HSE06 predicts that β-digallium triselenide has a calculated E$_{g}$ (direct) of 2.14 eV and a calculated band-gap energy (incl. SOC) of 2.08 eV. In experiments on it, the band gap is 2.28 eV (optical absorption edge) and the band gap is 1.98 eV (β, 300 K, electrical).